Computed values

According to mBEEF, KLiBe2Sb2 in P-3m1 (on the lattice of KLiBe2As2) has a DOS near EF (about ±0.2 eV) of 0.055 states/eV per atom.
According to PET-OMat-S (machine-learned potential), I3PbRb in No. 140 has an atomic volume of 49.1 Å³/atom.
At the HSE06 level, HfO2 in Pca21 (-3% biaxial strain in the (001) plane) shows a calculated smallest direct gap of 6.042 eV. When unstrained HfO2 (monoclinic, P21/c) is measured, the smallest direct gap is 5.61 eV (powder, 300 K, diffuse reflectance).
At the r2SCAN level, SiTa in No. 62 (uniaxial strain ∥ [001]: +0.5%) shows an atomic volume of 15.2 Å³/atom.